CuCoP2O7 (P1): calculated and measured properties

Volume. Calculations give 10.96 Å³/atom with r2SCAN+U. Experiment gives 10.79 Å³/atom (293 K, diffraction).